Simulation summary

At the DFT (r2SCAN) level, a neutral O vacancy (V_O) in Ca3PtO6 [#148] (O-rich limit) shows a ΔEf of 1.6 eV. According to DFT (r2SCAN), CuMg23Cd7InO32(100) surface [#1] has a surface energy per unit area of 1.3 J m-2. According to DFT (r2SCAN), Mg4Cd4Se3S5(001) surface [#115] (remark: may be polar) has a surface energy per unit area of 1.6 J m-2. At the r2SCAN+rVV10 level, W2As3TeSe3 [#149] shows a crystal density of 7.22 g/cm3, an energy above the convex hull of competing phases of 66 meV per atom and a cohesive energy of the solid of 4.32 eV/atom. At the DFT (r2SCAN) level, TmPt4 [#74] shows an average volume per atom of 17 A^3/atom. According to DFT (r2SCAN), y-YDS has a calculated band gap of 6.0 eV. At the HSE06 with spin-orbit coupling where it matters, over all directions level, Ca3CdO4 [#139] shows an effective mass of electrons of 0.36 m_0. According to rev-vdW-DF2, ScInSe3 [#36] has a crystal density of 5.15 g/cm3 and an energy above the convex hull of competing phases of 59 meV per atom. At the r2SCAN+rVV10 level, bismuth platinate pyrochlore shows an average volume per atom of 13 A^3/atom. Experiment gives Bi2Pt2O7 (Fd-3m) a volume of 12.68 Å³/atom (diffraction). According to DFT (r2SCAN), the (001) surface of ScVRu2 [P4/mmm] has an electron work function of 2.6 eV. According to hybrid DFT (HSE06), Tl8Al4Si2Te3Se11 [#1] has a calculated band gap of 1.9 eV. According to DFT (r2SCAN), ZrNi4Cd(311) surface [#216] (spin-unpolarized) has a surface energy per unit area of 2.1 J m-2. At the DFT (r2SCAN) level, Rb3Ti8N12 [#10] shows a magnetic moment of 0.0 μB/atom. At the DFT (r2SCAN) level, Ti4WC4N(101) surface [#12] shows a surface energy per unit area of 1.6 J m-2. At the DFT (r2SCAN) level, Y2Sc3O7(101) surface [#12] shows a surface energy per unit area of 1.4 J m-2. At the r2SCAN+rVV10 level, Sr3PbSe3S [#221] shows a hydrogenic donor ionization energy ED of 2.1 meV, an effective Bohr radius of a hydrogenic donor of 65.9 angstrom and a static permittivity εs in the screened Coulomb potential of a point charge of 49.8.